F–Si(O)–Si–H dimer at a strain of +1% | VASP (PBE, initial state) | 2p core-level shift (CLS) of the right-hand silicon atom -0.23 eV
Ge grown at 600 °C and doped with Ga to 10^19.9 cm⁻³ | VASP (PBEsol with hybrid band edges) (remark: in holes, at the solubility limit) | log10 of the doping limit per cubic centimeter 20.39
Ag2HgO2 in P43212 | r²SCAN | E_f -0.27 eV/atom
hafnium tin boride Hf₃SnB in Pm3̄m, (100)-oriented surface | r2SCAN+rVV10 | surface energy per unit area 1.87 J/m^2
niobium phosphide NbP₂ in C2/m, (001)-oriented surface | r²SCAN | surface energy per unit area 1.73 J/m^2
Y₂NiIn intermetallic in Pmc2₁ | r²SCAN | magnetic moment 0.00 μB/atom
ceria (CeO₂) in Fm3̄m | r²SCAN | V/N 13.4 A^3/atom [measured: volume = 13.18 Å³/atom (298 K, diffraction)]
BaTh2Si6 in P6/mmm, (10-13) surface | r2SCAN+rVV10 | surface energy per unit area 0.90 J/m^2
EuMg2N2 in P-3m1 | r²SCAN (remark: the magnetic order is undecided) | site magnetic moment (max.) 6.70 μ_B | saturation magnetization 1.18 T | absolute DOS spin polarization at EF 100 % | min(E_non-FM) − EFM 0.0 meV per magnetic atom
KAsF6 in R-3 | r²SCAN | magnetic moment 0.00 μB/atom
radium platinum phosphide RaPtP in P2₁3, (111)-oriented surface | r²SCAN | surface energy per unit area 0.71 J/m^2
cubic spinel Zn₂GeO₄ | r²SCAN | volumetric mass density 6.15 g/cm3 | formation energy ΔEcp relative to the most competing phases 44 meV/atom | cohesive energy (E_coh) 4.31 eV/atom [measured: Zn2GeO4 (R-3): density = 4.823 g/cm³]
cesium zinc oxide Cs₂ZnO₂ in I4/mmm | r²SCAN | magnetic moment 0.00 μB/atom
UO3 in Pm-3m, element: O, temperature: 1200, vacancies: 2 | PET-OMat, by classical dynamics | log10 of the O tracer diffusion coefficient (or its upper bound) at 1200 K with 2% O vacancies, from MD with a universal interatomic potential -6.76 cm²/s | log₁₀ σ_O (ionic, 1200 K, 2% of O sites vacant, universal-potential MD, value or upper limit) -1.25 S/cm | activation energy for O diffusion with 2% O vacancies from MD with a universal potential 0.60 eV
lead magnesium chloride PbMgCl₆ in R3 | r2SCAN+rVV10 | magnetic moment 0.00 μB/atom
indium zirconium bromide In₂ZrBr₆ in P4/mnc, (101)-oriented surface, against: TiO2 | HSE06, with the vacuum from r2SCAN+rVV10 | ionisation potential at the HSE06 level 6.72 eV | EA (HSE06) 3.87 eV
rubidium molybdenum oxide Rb₂MoO₄ in Pnma | r²SCAN | energy gain on self-trapping of an excess electron 1.07 eV | energy of the self-trapped electron level below the conduction band edge 2.39 eV | Mo-site electron polaron level below the conduction band edge 2.39 eV
cesium niobium vanadium oxide Cs₂NbVO₆ in P2₁/m | r2SCAN+rVV10 | magnetic moment 0.00 μB/atom
silicon doped with 4×10¹³ cm⁻³ of aluminum at a strain of +0.6% | VASP (PBEsol) (remark: the next with an even envelope) | level spacing ΔE (ground to next level) 28.7 meV
CrB-type VB in Cmcm, (131) surface | PBE | surface energy per unit area 3.72 J/m^2
crystal of GaSb grown at anion share 0.8 and a temperature of 700 °C, with zinc doping of 10^20.36 per cm³ | HSE (33% exact exchange) with PBEsol spin-orbit shift | thermal ionisation energy of the acceptor 0.0106 eV
potassium magnesium indium chloride KMg₂InCl₆ in P4/mmm | r2SCAN+rVV10 | formation energy ΔEcp relative to the most competing phases 25 meV/atom
YNb9 in P4/nmm | PBE | magnetic moment 0.00 μB/atom
Al₅Ga₃₁N₃₆ containing magnesium as an impurity | HSE06 multiphonon capture (equal parabolas, linear coupling) plus radiative capture | log10 hole capture coefficient -4.09 cm³/s